| formula | space group | system | method | remark | result | observed |
|---|---|---|---|---|---|---|
| ordered SnS1.5Se0.5 | Cm, No. 8 | biaxial ε∥ = +1.5%, (100) plane | r²SCAN+D3(BJ) | - | energy relative to the unstrained cell 4.923 meV/atom; mean in-plane stress, positive in tension 2.155 GPa | - |
| BaSrTi2O6 | P4/mmm | +1.2% biaxial strain in the (100) plane | rigid-ion Morse (force field) | - | volume 12.6 Å³/atom | - |
| zinc metastannate | R32, No. 155 | optimized starting from the rhombohedral R3 phase | revPBE | - | theoretical band gap 1.26 eV | ZnSnO3 (R-3): optical gap 3.7 eV (at an unstated temperature, by optical absorption) |
| half-Heusler BiNiSc | - | - | r2SCAN | - | bulk modulus 98 GPa | - |
| beta-GaSe | P63/mmc | +2.4% biaxial strain in the (0001) plane | HSE06@PBE | - | theoretical band gap 1.00 eV | unstrained GaSe (P63/mmc): band gap 2.0 eV |
| W2LiNaO4 | C2/m, No. 12 | - | PET-OMat-S (machine-learned potential) | without LO-TO splitting | highest zone-center phonon 586 cm-1 | - |
| SnZrO3 | P4mm | - | PBEsol | - | volume 14.2 Å³/atom | - |
| half-Heusler AuLiSb | - | uniaxial [110] strain of -1.5% | LDA | - | volume 20.4 Å³/atom | - |